Calculated properties

formula & space group & system & theory & remark & result & experiment \\
\hline
anatase-type stannic oxide & I4$_1$/amd, tetragonal & - & DFT (r2SCAN) & doubtful: two programs disagree under PBEsol & c-axis lattice thermal conductivity at 300 K 17.93 W/m-K; isotopically pure lattice thermal conductivity κ$_{pure}$ at 300 K, averaged over x, y and z 24.58 W/m-K & SnO2 (P42/mnm): thermal conductivity = 98 W/(m K) (along c, 300 K) \\
B$_4$P$_2$AsSb & R3m, rhombohedral & - & DFT (PBEsol) & doubtful & c-axis lattice thermal conductivity at 300 K 69.04 W/m-K & - \\
In$_4$AlAs$_4$Sb & R3m, rhombohedral & - & DFT (PBEsol) & doubtful: two programs disagree under PBEsol & c-axis lattice thermal conductivity at 300 K 5.904 W/m-K & - \\
Mg$_2$CdP$_2$ & P3m1, trigonal & - & DFT (PBEsol) & doubtful: two programs disagree under PBEsol & c-axis lattice thermal conductivity at 300 K 1.789 W/m-K & - \\
Cu$_2$GaAlS$_4$ & I$\bar{4}$2m, tetragonal & - & DFT (PBEsol) & doubtful & c-axis lattice thermal conductivity at 300 K 10.73 W/m-K & - \\
CdHgZn$_3$Se$_5$ & R3m, rhombohedral & - & PET-OMAD-S (machine-learned potential) & doubtful: the k-mesh, or the interpolation on it, may be too coarse & c-axis lattice thermal conductivity at 300 K 0.599 W/m-K & - \\
CdZnO2 & P-4m2 & - & DFT (r2SCAN) & doubtful & c-axis lattice thermal conductivity at 300 K 12.41 W/m-K & - \\
InSc$_3$O$_6$ & R$\bar{3}$, rhombohedral & - & DFT (r2SCAN) & doubtful & c-axis lattice thermal conductivity at 300 K 7.612 W/m-K & - \\
ZnGa$_4$As$_4$S & R3m, rhombohedral & - & DFT (r2SCAN) & doubtful & c-axis lattice thermal conductivity at 300 K 16.75 W/m-K & - \\
tetragonal perovskite lead titanium oxide & - & +2% biaxial strain parallel to (110) & DFT (r2SCAN) & doubtful: two programs disagree under PBEsol & c-axis lattice thermal conductivity at 300 K 3.333 W/m-K & unstrained PbTiO3 (P4mm): thermal conductivity = 2 W/(m K) (single crystal) \\
Mg2Zn3S3Se2 & R3m & - & DFT (r2SCAN) & doubtful & c-axis lattice thermal conductivity at 300 K 6.443 W/m-K & - \\
ZnGaAsS & R3m & - & DFT (PBEsol) & doubtful & c-axis lattice thermal conductivity at 300 K 19.18 W/m-K & - \\
ordered Cd$_{0.5}$Hg$_{0.5}$Te & P$\bar{4}$m2, tetragonal & 2/2 SL & DFT (r2SCAN) & doubtful & c-axis lattice thermal conductivity at 300 K 1.036 W/m-K & - \\
r-boron nitride & R3m, rhombohedral & uniaxial [11$\bar{2}$0] strain of +1% & r²SCAN+rVV10 & doubtful & c-axis lattice thermal conductivity at 300 K 12.01 W/m-K & unstrained BN (hexagonal (α-BN), P63/mmc): thermal conductivity = 2.9 W/(m K) (along c) \\
GaAlAs2 & P3m1 & +0.5% biaxial strain in the (0001) plane & DFT (r2SCAN) & doubtful: two programs disagree under PBEsol & c-axis lattice thermal conductivity at 300 K 36.14 W/m-K & unstrained Al0.5Ga0.5As (alloy, F-43m): thermal conductivity = 11 W/(m K) (alloy) \\
Mg3BN3 & P4/mmm & -1.2% uniaxial strain along [001] & DFT (r2SCAN) & doubtful & c-axis lattice thermal conductivity at 300 K 10.54 W/m-K & - \\
O3-sodium cobalt oxide & - & - & DFT (r2SCAN) & doubtful: two programs disagree under PBEsol & c-axis lattice thermal conductivity at 300 K 15.83 W/m-K & thermal conductivity = 37 W/(m K) (in the basal plane, 300 K) \\
Mg$_2$HgZnS$_4$ & R3m, rhombohedral & - & DFT (PBEsol) & doubtful: two programs disagree under PBEsol & c-axis lattice thermal conductivity at 300 K 1.016 W/m-K & - \\
AlB$_2$N$_2$P & I$\bar{4}$m2, tetragonal & P = 5 GPa & DFT (r2SCAN) & doubtful: two programs disagree under PBEsol & c-axis lattice thermal conductivity at 300 K 50.68 W/m-K & - \\
BeHgSi$_2$P$_4$ & I$\bar{4}$, tetragonal & - & DFT (PBEsol) & doubtful & c-axis lattice thermal conductivity at 300 K 13.94 W/m-K & - \\
zinc tin nitride & R3m, rhombohedral & - & DFT (r2SCAN) & doubtful & c-axis lattice thermal conductivity at 300 K 32.71 W/m-K & - \\
famatinite Cu3SbS4 & I-42m & - & DFT (PBEsol) & doubtful & c-axis lattice thermal conductivity at 300 K 6.467 W/m-K & thermal conductivity = 2.7 W/(m K) (300 K) \\
copper indium selenide & P3m1, trigonal & - & DFT (r2SCAN) & doubtful: two programs disagree under PBEsol & c-axis lattice thermal conductivity at 300 K 2.148 W/m-K & CuInSe2 (chalcopyrite, I-42d): thermal conductivity = 3.7 W/(m K) (300 K) \\
Mg$_3$Cd$_3$S$_5$Se & P3m1, trigonal & - & DFT (r2SCAN) & doubtful & c-axis lattice thermal conductivity at 300 K 5.027 W/m-K & - \\